Simulation summary

Within r²SCAN, NbCr2Si6 (C222, no. 21) is found to have a stiffness matrix element C44 of 147 GPa, a stiffness matrix element C55 of 158 GPa and a stiffness matrix element C66 of 154 GPa.
Within r²SCAN, RhPt2Zn (Cmmm) is found to have a stiffness matrix element C44 of 137 GPa, a stiffness matrix element C55 of 78.7 GPa and a stiffness matrix element C66 of 120 GPa.
MgPd14In (P4/mmm) was studied in r²SCAN, where its stiffness matrix element C11 equals 247 GPa, its stiffness matrix element C12 equals 108 GPa, its stiffness matrix element C13 equals 152 GPa, its stiffness matrix element C33 equals 202 GPa, its stiffness matrix element C44 equals 74.4 GPa and its stiffness matrix element C66 equals 27.5 GPa.
Rb3ZnBr5 (Pnma) was studied in r2SCAN+rVV10, where its stiffness matrix element C44 equals 7.2 GPa, its stiffness matrix element C55 equals 8.4 GPa and its stiffness matrix element C66 equals 8.9 GPa.
Within r²SCAN, Bi4V2O11 (P1, no. 1) is found to have a stiffness matrix element C45 of -2.4 GPa, a stiffness matrix element C46 of -7.0 GPa and a stiffness matrix element C56 of 1.5 GPa.
Within r²SCAN, CaRh6Sn3Si (P-6m2, no. 187) is found to have a stiffness matrix element C11 of 239 GPa, a stiffness matrix element C12 of 123 GPa, a stiffness matrix element C13 of 127 GPa, a stiffness matrix element C33 of 226 GPa and a stiffness matrix element C44 of 92.2 GPa.
Within r2SCAN+rVV10, C32H32CuN2O10 (P-1, no. 2) is found to have a stiffness matrix element C24 of 1.2 GPa, a stiffness matrix element C25 of -2.6 GPa, a stiffness matrix element C26 of 25.6 GPa, a stiffness matrix element C34 of -0.8 GPa, a stiffness matrix element C35 of 1.1 GPa and a stiffness matrix element C36 of -2.1 GPa.
Sc4TiIn5 (P4/mmm, no. 123) was studied in r²SCAN, where its stiffness matrix element C11 equals 125 GPa, its stiffness matrix element C12 equals 49.6 GPa, its stiffness matrix element C13 equals 52.0 GPa, its stiffness matrix element C33 equals 130 GPa, its stiffness matrix element C44 equals 64.3 GPa and its stiffness matrix element C66 equals 47.5 GPa.
thortveitite-type indium digermanate (C2/m, no. 12) was studied in r²SCAN, where its stiffness matrix element C11 equals 239 GPa, its stiffness matrix element C12 equals 119 GPa, its stiffness matrix element C13 equals 121 GPa, its stiffness matrix element C22 equals 188 GPa, its stiffness matrix element C23 equals 122 GPa and its stiffness matrix element C33 equals 227 GPa.
Within r²SCAN, HfFeAl5 (P4/mmm, no. 123) is found to have a stiffness matrix element C11 of 231 GPa, a stiffness matrix element C12 of 37.5 GPa, a stiffness matrix element C13 of 59.8 GPa, a stiffness matrix element C33 of 223 GPa, a stiffness matrix element C44 of 81.8 GPa and a stiffness matrix element C66 of 70.8 GPa.
Ba2PdCu3 (Fmmm, no. 69) was studied in r²SCAN, where its stiffness matrix element C44 equals 23.1 GPa, its stiffness matrix element C55 equals 21.2 GPa and its stiffness matrix element C66 equals 23.1 GPa.
C5H5CuN6O (P21/c) was studied in r2SCAN+rVV10, where its stiffness matrix element C11 equals 82.0 GPa, its stiffness matrix element C12 equals 27.6 GPa, its stiffness matrix element C13 equals 38.3 GPa, its stiffness matrix element C22 equals 24.4 GPa, its stiffness matrix element C23 equals 16.3 GPa and its stiffness matrix element C33 equals 32.2 GPa.
Within r2SCAN+rVV10, Ba2AlCrTe5 (Cmc21, no. 36) is found to have a stiffness matrix element C44 of 13.7 GPa, a stiffness matrix element C55 of 30.0 GPa and a stiffness matrix element C66 of 19.8 GPa.
Within r2SCAN+rVV10, La3Si3Cl2 (C2/m, no. 12) is found to have a stiffness matrix element C46 of -3.1 GPa.
Within r²SCAN, monoclinic trizinc diborate is found to have a stiffness matrix element C44 of 44.0 GPa, a stiffness matrix element C55 of 28.0 GPa, a stiffness matrix element C66 of 20.6 GPa, a stiffness matrix element C15 of 2.8 GPa, a stiffness matrix element C25 of 8.8 GPa and a stiffness matrix element C35 of 44.4 GPa.
CdP4 (P21/c) was studied in r²SCAN, where its stiffness matrix element C11 equals 96.1 GPa, its stiffness matrix element C12 equals 46.6 GPa, its stiffness matrix element C13 equals 40.8 GPa, its stiffness matrix element C22 equals 104 GPa, its stiffness matrix element C23 equals 39.6 GPa and its stiffness matrix element C33 equals 126 GPa.
Within r2SCAN+rVV10, C8H6Cl4CuN4 (P21/c, no. 14) is found to have a stiffness matrix element C11 of 24.3 GPa, a stiffness matrix element C12 of 7.2 GPa, a stiffness matrix element C13 of 8.0 GPa, a stiffness matrix element C22 of 51.4 GPa, a stiffness matrix element C23 of 18.9 GPa and a stiffness matrix element C33 of 25.9 GPa.
Within r²SCAN, NbNiPd2 (Pmmn, no. 59) is found to have a stiffness matrix element C44 of 64.0 GPa, a stiffness matrix element C55 of 63.7 GPa and a stiffness matrix element C66 of 44.3 GPa.
Within r²SCAN, ErCu3O2(SeO3)2Cl (Pmmn, no. 59) is found to have a stiffness matrix element C44 of 28.6 GPa, a stiffness matrix element C55 of 43.1 GPa and a stiffness matrix element C66 of 31.4 GPa.
Within r²SCAN, Sc8RhGa2 (C2/m) is found to have a stiffness matrix element C46 of 3.3 GPa.
Rb4CdV5O15Cl (P4, no. 75) was studied in r²SCAN, where its stiffness matrix element C16 equals 1.2 GPa.
Mg3Au2Ga2 (Cmmm) was studied in r²SCAN (remark: elastically unstable), where its stiffness matrix element C11 equals 130 GPa, its stiffness matrix element C12 equals 72.5 GPa, its stiffness matrix element C13 equals 52.6 GPa, its stiffness matrix element C22 equals 90.2 GPa, its stiffness matrix element C23 equals 67.6 GPa and its stiffness matrix element C33 equals 93.5 GPa.
Within r²SCAN, ordered YIn1.5Al1.5 (Pmmm, no. 47) is found to have a stiffness matrix element C44 of 43.3 GPa, a stiffness matrix element C55 of 42.5 GPa and a stiffness matrix element C66 of 45.3 GPa.
3C-carborundum (F-43m, no. 216) was studied in r²SCAN, where its stiffness matrix element C11 equals 413 GPa, its stiffness matrix element C12 equals 134 GPa and its stiffness matrix element C44 equals 261 GPa. Experiment gives SiC (F-43m) a C11 of 390 GPa (cubic), a C12 of 142 GPa (cubic) and a C44 of 256 GPa (zinc blende (3C, beta), quoted earlier experiment).
Within r²SCAN, VFe6Al5 (C2/m, no. 12) is found to have a stiffness matrix element C11 of 230 GPa, a stiffness matrix element C12 of 60.4 GPa, a stiffness matrix element C13 of 14.9 GPa, a stiffness matrix element C22 of 230 GPa, a stiffness matrix element C23 of 76.9 GPa and a stiffness matrix element C33 of 235 GPa.
Fe2NiRh5 (I4/mmm, no. 139) was studied in r²SCAN, where its stiffness matrix element C11 equals 400 GPa, its stiffness matrix element C12 equals 101 GPa, its stiffness matrix element C13 equals 187 GPa, its stiffness matrix element C33 equals 301 GPa, its stiffness matrix element C44 equals 155 GPa and its stiffness matrix element C66 equals 68.6 GPa.
Mn2GeS4 (Pnma, no. 62) was studied in r²SCAN, where its stiffness matrix element C44 equals 27.4 GPa, its stiffness matrix element C55 equals 25.7 GPa and its stiffness matrix element C66 equals 27.5 GPa.
Hf5ZrN6 (C2/m, no. 12) was studied in r²SCAN, where its stiffness matrix element C44 equals 203 GPa, its stiffness matrix element C55 equals 201 GPa, its stiffness matrix element C66 equals 165 GPa, its stiffness matrix element C15 equals -53.3 GPa, its stiffness matrix element C25 equals 51.9 GPa and its stiffness matrix element C35 equals 0.9 GPa.
Ba2SrSb2 (P21/c, no. 14) was studied in r2SCAN+rVV10, where its stiffness matrix element C11 equals 40.8 GPa, its stiffness matrix element C12 equals 19.4 GPa, its stiffness matrix element C13 equals 11.6 GPa, its stiffness matrix element C22 equals 49.1 GPa, its stiffness matrix element C23 equals 24.6 GPa and its stiffness matrix element C33 equals 42.8 GPa.
Ca2In3 (Fdd2, no. 43) was studied in r²SCAN, where its stiffness matrix element C44 equals 26.1 GPa, its stiffness matrix element C55 equals 27.2 GPa and its stiffness matrix element C66 equals 33.4 GPa.
Within r²SCAN, Sc5Fe (C2/m, no. 12) is found to have a stiffness matrix element C46 of -2.2 GPa.
Within r²SCAN, Sc2TiAlC (P4/mmm, no. 123) is found to have a stiffness matrix element C11 of 266 GPa, a stiffness matrix element C12 of 32.3 GPa, a stiffness matrix element C13 of 51.7 GPa, a stiffness matrix element C33 of 288 GPa, a stiffness matrix element C44 of 98.8 GPa and a stiffness matrix element C66 of 79.6 GPa.